compound, symmetry, system, measured, method, remark, result
MoSeTe, "P-6m2, hexagonal", -, -, PBE+D3(BJ), -, bulk modulus K 53 GPa
cubic indium nitride, -, -, -, PBEsol, -, arithmetic mean of the Voigt and Reuss shear moduli 52.79 GPa; Hill Young's modulus E_H 140.2 GPa; elastic constant C11 173.1 GPa; elastic constant C12 117.3 GPa; elastic constant C44 80.83 GPa; Voigt-Reuss-Hill Poisson ratio ν_VRH 0.328
Ru2LaKO6, "P4/mmm, tetragonal", -, -, PBE, doubtful, spin polarisation in the vicinity of the Fermi level 12.67 %; highest spin moment of any atom 0.337 Bohr magnetons
Ga3PAsSb, Imm2, -, -, PBE, -, bulk modulus K 58 GPa
3R-MoSSe, "R3m, rhombohedral", -, -, PW91, -, calculated E_g^dir 1.665 eV
Sn2CuAgNi4, "R-3m, rhombohedral", -1.6% equibiaxial strain in (0001), -, PBE, -, mean atomic volume 13.9 Å^3/atom
Al2AgNaS4, "C2/m, monoclinic", at 1 GPa, -, PBEsol, -, lattice constant a 14.23 Å; lattice parameter b 3.491 Å; lattice parameter c 6.032 Å; ρ 3.797 g/cm³; average nearest-neighbor distance ⟨d_NN⟩ 2.487 Å; mean bond length between the Al site and its 6 nearest neighbours 2.417 Å
rhombohedral AlBiO3, "R3c, rhombohedral", -, -, PBE0@PBE, -, calculated E_g^dir 4.997 eV
MgAuAl, F-43m, -, -, PBE, without LO-TO splitting, top zone-centre optical mode 253 1/cm
Bi6Te5Se, P3m1, -1% biaxial strain in the (0001) plane, -, PBE+D3, doubtful: it includes the strain energy of another functional's geometry, strain-induced change in total energy 4.137 meV atom⁻¹
HfZr2Ti2O10, R-3m, -, -, MACE-MPA-0 (machine-learned potential), -, ΔE_f -3.27 eV atom⁻¹
ordered Ge0.4Si0.6, "Cm, monoclinic", -, -, PBEsol, -, calculated E_g^dir 0.767 eV
MgGeO2, "P4mm, tetragonal", at 3 GPa, -, rev-vdW-DF2, -, lattice constant a 3.741 Å; lattice parameter c 3.906 Å; ρ 3.917 g/cm³; average nearest-neighbor distance ⟨d_NN⟩ 1.996 Å; shortest center-to-vertex distance in the Mg coordination polyhedron 1.969 Å; longest Mg–X distance (X = first-shell neighbor) 1.969 Å
Li2CS3, C2/m, -, -, HSE06@PBE, -, calculated band gap E_g 1.67 eV
Al2GaAs3, "P3m1, trigonal", -2.4% equibiaxial strain in (0001), -, HSE06, -, calculated E_g^dir 2.193 eV
Ta2Ru2PtCo3, C2/m, -, -, PBE, doubtful: it includes the strain energy of another functional's geometry, ΔE_f -0.25 eV atom⁻¹
wurtzite cadmium telluride, -, -, "CdTe (P63mc): band gap 1.47 eV (film, UV-Vis absorption)", PBE, -, calculated band gap E_g 0.82 eV
Al5InN5Sb, "P3m1, trigonal", -, -, rVV10, -, lattice constant a 3.200 Å; lattice parameter c 19.42 Å; ρ 4.257 g/cm³; average nearest-neighbor distance ⟨d_NN⟩ 2.001 Å
AgMo3, "Pm-3n, cubic", -, -, PBEsol, doubtful: it includes the strain energy of another functional's geometry, ΔE_f 0.36 eV atom⁻¹
Cs2ClBr, P4/mmm, "+3.6% biaxial strain in the (001) plane, other dimensions held", -, PBE+D3(BJ), without LO-TO splitting, top zone-centre optical mode 111 1/cm
Mg3Cd3S5Te, "P3m1, trigonal", shear strain of +2.25% between the [0001] and [1-100] directions, -, PBEsol, -, average nearest-neighbor distance ⟨d_NN⟩ 2.498 Å; shortest center-to-vertex distance in the Cd coordination polyhedron 2.509 Å; longest Cd–X distance (X = first-shell neighbor) 2.803 Å
AgHf2, "I4/mmm, tetragonal", -, -, PBEsol, -, "bulk resistivity × MFP, basal plane 19.37 10⁻¹⁶ Ω m²; bulk resistivity × MFP, c direction 18.01 10⁻¹⁶ Ω m²"
ordered Ge1.5Si1.5N4, "P-6, hexagonal", "(0001) biaxial strain, ε_∥ = +1.5%, ε_⊥ = 0", -, optB88-vdW, doubtful, m_h* (harmonic average over directions) 3.436 m0
Zn5MgO6, "Cm, monoclinic", -, -, HSE06@PBE, -, calculated E_g^dir 2.806 eV